{"formula": "LiZnInN₂", "sg": "P4̄m2, no. 115", "xc": "DFT-HSE06", "theoretical least direct gap [eV]": 1.01}
{"formula": "HfRhBi", "sg": "F4̄3m, no. 216", "xc": "DFT-PBE", "theoretical least direct gap [eV]": 0.05}
{"formula": "LuBiO₃", "sg": "Cmc2₁, no. 36", "xc": "r2SCANh", "theoretical least direct gap [eV]": 3.64, "density [g/cm³]": 9.78}
{"formula": "BeAl3SiN5", "sg": "P1", "xc": "DFT-HSE06", "theoretical least direct gap [eV]": 6.27}
{"formula": "Ta₃As₂O₁₀F", "sg": "R3, no. 146", "xc": "r2SCAN+rVV10", "theoretical least direct gap [eV]": 3.79}
{"formula": "Ca₂MnWO₆", "sg": "P2₁/c, no. 14", "xc": "DFT-HSE06", "theoretical least direct gap [eV]": 3.15, "density [g/cm³]": 5.73, "energy above competing phases [meV/atom]": 2}
{"formula": "CsLaTa2O7", "sg": "P4/mmm", "xc": "DFT-HSE06", "theoretical least direct gap [eV]": 4.09, "density [g/cm³]": 7.12, "energy above competing phases [meV/atom]": 4}
{"formula": "Zn2Sn2AsP3", "sg": "R3m", "xc": "DFT-HSE06", "theoretical least direct gap [eV]": 0.46}
{"formula": "Ca₂Pt₃O₈", "sg": "R3̄m, no. 166", "xc": "DFT-PBE", "theoretical least direct gap [eV]": 1.16}
{"formula": "MnPd₃O₆", "sg": "Cmmm, no. 65", "xc": "r2SCAN+U", "theoretical least direct gap [eV]": 0.39}
{"formula": "CoFe₂O₄", "sg": "Imma, no. 74", "xc": "DFT-HSE06", "theoretical least direct gap [eV]": 2.17, "density [g/cm³]": 5.31, "energy above competing phases [meV/atom]": -34, "experimental value": "CoFe2O4 (inverse spinel, Fd-3m): density = 5.29 g/cm³ (298 K, X-ray density)"}
{"formula": "stannite-type CuZn₂InSe₄", "xc": "r2SCANh", "theoretical least direct gap [eV]": 1.38, "density [g/cm³]": 5.50, "energy above competing phases [meV/atom]": 5}
{"formula": "Mn2ScO4F", "sg": "R-3m", "xc": "r2SCAN+U", "theoretical least direct gap [eV]": 1.10}
{"formula": "BiAuBr6", "sg": "C2/c", "xc": "DFT-HSE06", "theoretical least direct gap [eV]": 2.28}
{"formula": "CaMgTe₂", "sg": "P3m1, no. 156", "xc": "DFT-HSE06", "theoretical least direct gap [eV]": 2.50}
{"formula": "CsBi₂F₇", "sg": "Fm3̄m, no. 225", "xc": "DFT-HSE06", "theoretical least direct gap [eV]": 2.39}
{"formula": "La₃O₄I", "sg": "P4/mmm, no. 123", "xc": "DFT-HSE06", "theoretical least direct gap [eV]": 3.97}
{"formula": "Nb₂Mo₂O₁₁", "sg": "C2/m, no. 12", "xc": "DFT-HSE06", "theoretical least direct gap [eV]": 2.43}
{"formula": "Cs2SnF6", "sg": "P-3m1", "xc": "DFT-HSE06", "theoretical least direct gap [eV]": 8.00, "density [g/cm³]": 4.56, "energy above competing phases [meV/atom]": -57}
{"formula": "Na₂GeSe₃", "sg": "C2/m, no. 12", "xc": "DFT-HSE06", "theoretical least direct gap [eV]": 3.00, "experimental value": "Na2GeSe3 (P21/c): band gap = 2.6 eV (absorption edge in optical transmission)"}
{"formula": "Ba3MnNb2O9", "sg": "P-3m1", "xc": "r2SCAN+U", "theoretical least direct gap [eV]": 2.12}
{"formula": "ordered Rb₀.₇₅K₁.₂₅S", "sg": "P4̄3m, no. 215", "xc": "DFT-HSE06", "theoretical least direct gap [eV]": 3.09}
{"formula": "Ca₃LaSb₃", "sg": "R3c, no. 161", "xc": "DFT-PBEsol", "theoretical least direct gap [eV]": 0.57}
{"formula": "ZrOSe", "sg": "R3̄m, no. 166", "xc": "r2SCAN+rVV10", "theoretical least direct gap [eV]": 1.74}
{"formula": "CsRb₄AuSn₄", "sg": "I4̄, no. 82", "xc": "DFT-HSE06", "theoretical least direct gap [eV]": 1.29}
{"formula": "Ga3Te2Se", "sg": "C2/m", "xc": "DFT-HSE06", "theoretical least direct gap [eV]": 1.83, "experimental value": "Ga3Te2Se (alloy, C2/m): band gap = 1.78 eV (nanostructure, room-temperature photoluminescence)"}
{"formula": "Ba₂LaBiO₆", "sg": "C2/m, no. 12", "xc": "r2SCANh", "theoretical least direct gap [eV]": 3.68, "density [g/cm³]": 7.06, "energy above competing phases [meV/atom]": -66, "experimental value": "optical gap = 1.77 eV (monoclinic double perovskite, powder, diffuse reflectance)"}
{"formula": "Mn2GeO4", "sg": "Fd-3m", "xc": "DFT-r2SCAN", "theoretical least direct gap [eV]": 0.98}
{"formula": "SrZr₂N₂I₄", "sg": "P2₁/m, no. 11", "xc": "DFT-HSE06", "theoretical least direct gap [eV]": 2.15}
{"formula": "NaGdSiS₄", "sg": "P2₁/c, no. 14", "xc": "DFT-r2SCAN", "theoretical least direct gap [eV]": 2.87}
{"formula": "Mg₂CdWN₄", "sg": "Pmn2₁, no. 31", "xc": "DFT-HSE06", "theoretical least direct gap [eV]": 3.93}
{"formula": "stannite-type Ag₂ZnSnS₄", "xc": "DFT-PBE", "theoretical least direct gap [eV]": 0.18}